Simulation summary

[HSE06 hybrid DFT] Pd5PbGe in P4/mmm, tetragonal: mean atomic volume = 16.5 Å^3/atom
[CHGNet 0.3.0+D3(BJ) (machine-learned potential)] silica (SiO2) in P21/c, monoclinic: mean atomic volume = 15.9 Å^3/atom [experiment: SiO2 (P3221): volume = 12.55 Å³/atom (diffraction)]
[r2SCAN meta-GGA] Ta2Nb5 in I4/mmm, tetragonal: mean atomic volume = 18.0 Å^3/atom
[PET-OMAD-S (machine-learned potential)] silicon ditelluride (SiTe2) in Pa-3, cubic, -0.8% uniaxial deformation along [111]: mean atomic volume = 25.5 Å^3/atom
[r2SCAN+D3(BJ)] C3H8ClNO4 in P21/c, monoclinic, P = 1 GPa: mean atomic volume = 8.5 Å^3/atom [experiment: C3H8ClNO4 (P21/c) at ambient pressure: volume = 9.71 Å³/atom (293 K, diffraction)]
[SevenNet-0 (machine-learned potential)] UAg2Ge2 in I4/mmm: mean atomic volume = 20.2 Å^3/atom
[DFT (PBEsol)] ScHfNO2 in Imma, at 2.5 GPa: mean atomic volume = 11.8 Å^3/atom
[r2SCAN+D3(BJ)] C10H12N2 in P21/c, monoclinic, P = 1.5 GPa: mean atomic volume = 7.7 Å^3/atom [experiment: C10H12N2 (P21/c) at ambient pressure: volume = 9.28 Å³/atom (298 K, diffraction)]
[PET-OMat-S (machine-learned potential)] PtFe6Ni7 in P4/mmm, tetragonal, P = 6 GPa: mean atomic volume = 11.3 Å^3/atom
[DFT (PBEsol)] HfZrTi2Pd4Cu4In4 in I-42m: mean atomic volume = 16.0 Å^3/atom
[HSE06+D3(BJ)] TiSn2NbSe8 in P3m1, trigonal, ε_biax = -3% in the (0001) plane: mean atomic volume = 21.5 Å^3/atom
[HSE06 hybrid DFT] corundum-type In2O3 in R-3c, -4.5% uniaxial strain along [1-100]: mean atomic volume = 12.6 Å^3/atom [experiment: unstrained In2O3 (R-3c): volume = 12.61 Å³/atom (diffraction)]
[CHGNet 0.3.0 (machine-learned potential)] alpha-neptunium: mean atomic volume = 18.4 Å^3/atom [experiment: volume = 19.22 Å³/atom (diffraction)]
[r2SCAN meta-GGA] La2SbS in Imma, orthorhombic: mean atomic volume = 30.5 Å^3/atom
[mBEEF] NbAs in I41md: mean atomic volume = 17.0 Å^3/atom [experiment: volume = 17.39 Å³/atom (diffraction)]
[HISS] HfFe4Al8 in I4/mmm, tetragonal, P = 5 GPa (remark: doubtful): mean atomic volume = 14.1 Å^3/atom